Computed values

Compound  Space group  Case  Theory  Remark  Result  lab value
cubic Rh₃Sn  Pm-3m, No. 221  -  HSE06  doubtful: it includes the strain energy of another functional's geometry  formation energy -0.41 eV/atom  -
tetragonal SrAl₂Te₄  I422, No. 97  -  LDA  -  volume 30.8 Å³/atom  -
tetragonal GaAl₂P₂Sb  I-4m2, No. 119  -  PBEsol  without LO-TO splitting  highest zone-center phonon frequency 412 cm-1  -
cubic Nb₂MnRu  Fm-3m, No. 225  -  HSE12  -  Poisson's ratio (Hill average) 0.296; longitudinal speed of sound in a polycrystal 6.567 km/s; transverse speed of sound in a polycrystal 3.535 km/s; elastic Debye temperature 477.5 K  -
rhombohedral Rb₃CrO₃F₃  R3, No. 146  -  PBEsol  -  shear modulus (Hill average) 11.32 GPa; Young's modulus (Hill average) 30.44 GPa; elastic constant C11 49.80 GPa; elastic constant C12 28.84 GPa; elastic constant C13 24.05 GPa  -
rhombohedral NaLi₂As  R3m, No. 160  -  MACE-MPA-0 (machine-learned potential)  -  bulk modulus 26 GPa  -
monoclinic YScIn₂N₄  C2/m, No. 12  -  PBEsol  without LO-TO splitting  highest zone-center phonon frequency 578 cm-1  -
trigonal ScAl₃N₄  P3m1, No. 156  +1% biaxial strain in the (0001) plane  PBEsol  -  lowest optical phonon at the zone centre (negative if imaginary) 126.6 cm⁻¹; mean lattice thermal conductivity at 300 K 83.57 W/(m K); lattice thermal conductivity across the c axis at 300 K 104.4 W/(m K); lattice thermal conductivity along the c axis at 300 K 41.88 W/(m K); mean lattice thermal conductivity at 300 K with a single isotope of each element 83.63 W/(m K)  -
trigonal Hg₃Zn₃SeTe₅  P3m1, No. 156  at 1.5 GPa  PBEsol  -  volume 29.3 Å³/atom  -
hexagonal ScZr₃  P-6m2, No. 187  on the lattice of YZr3  PBEsol  -  resistivity times mean free path, ρλ (in the basal plane) 18.26 10⁻¹⁶ Ω m²; resistivity times mean free path, ρλ (along c) 36.78 10⁻¹⁶ Ω m²  -
Zn4AsPN6  Cm  -1% biaxial strain in the (010) plane  HSE06  -  calculated smallest direct gap 4.091 eV  -
trigonal TiMoP₂  P-3m1, No. 164  -  HISS  -  volume 14.2 Å³/atom  -
HfTaTiSi6  P2  -  PET-OMAD-S (machine-learned potential)  -  volume 14.6 Å³/atom  -
Na2MnSnBr6  R3  -  PET-OMat-S (machine-learned potential)  -  lowest optical phonon at the zone centre (negative if imaginary) 47.50 cm⁻¹  -
Ir7Ga  Fm-3m  -  PET-OMat-S (machine-learned potential)  -  formation energy -0.07 eV/atom  -
CsCo2P2  I4/mmm  +0.8% uniaxial strain along [001]  PBEsol  -  volume 19.0 Å³/atom  -
tetragonal RhCu₃Al₄  P4/mmm, No. 123  -  r2SCAN  -  volume 13.0 Å³/atom  -
trigonal Na₂NiO₂  P-3m1, No. 164  -  PBEsol  -  net magnetic moment 0.26 μB/atom  -
Ir2Rh2Cu  Cm  -  PBEsol  -  volume 13.4 Å³/atom  -
tetragonal MgNi₂B₂  I4/mmm, No. 139  -  HSE06  doubtful: it includes the strain energy of another functional's geometry  formation energy -0.19 eV/atom  -
monoclinic Po₃TeSe₈  C2, No. 5  -  r²SCAN+D3(BJ)  -  mean electron effective mass 0.15 m_e  -
tetragonal Sc₄MgAg  P4/mmm, No. 123  -  r2SCAN  doubtful  phonon-limited resistivity at 300 K 108.2 μΩ cm  -
cubic FeGaPb  F-43m, No. 216  -  rSCAN  not the ground state  calculated band gap 0.00 eV  -
tetragonal ZrPt₅As  P4/mmm, No. 123  -  r2SCAN  -  resistivity from phonons at 300 K (in the basal plane) 48.80 μΩ cm; resistivity from phonons at 300 K (along c) 75.28 μΩ cm; electron-phonon coupling constant λ 0.365; electrons' mean free path at 300 K 5.883 nm  -
trigonal CsLiGeF₆  P312, No. 149  +1.5% biaxial strain in the (0001) plane  SevenNet-l3i5 (machine-learned potential)  -  volume 17.9 Å³/atom  -
c-BP  -  +1% uniaxial strain along [110]  B1WC  -  calculated band gap 1.96 eV  unstrained BP (zinc blende, F-43m): band gap = 2.0 eV
trigonal SnGeSiO₆  P312, No. 149  -4.5% biaxial strain in the (0001) plane  N12  -  mean electronic relative permittivity 3.764; long-wavelength refractive index (mean over directions) 1.940; birefringence (extraordinary less ordinary index) 0.026  -
monoclinic RbK₃Tl₂I₆  C2, No. 5  -  LDA  -  formation energy -1.50 eV/atom  -
In2Al2PSb3  R3m  -  r2SCAN  -  lattice constant a 4.375 Å; lattice constant c 43.14 Å; density 4.735 g/cm³; mean distance to the nearest neighbour 2.621 Å; shortest distance from Al to its first shell of neighbours 2.378 Å; longest distance from Al to its first shell of neighbours 2.679 Å  -
trigonal K₃H₂Br  P-3m1, No. 164  -  HSE06  -  calculated band gap 4.73 eV  -
vacancy-ordered double perovskite Cs₂TiBr₆  -  on the lattice of Cs2ZrBr6  HSE06  -  calculated band gap 2.89 eV  unstrained Cs2TiBr6 (Fm-3m): optical gap = 1.88 eV (powder, indirect optical onset)
FrK2TaO4  I-42m  -  MS1  -  calculated smallest direct gap 4.023 eV  -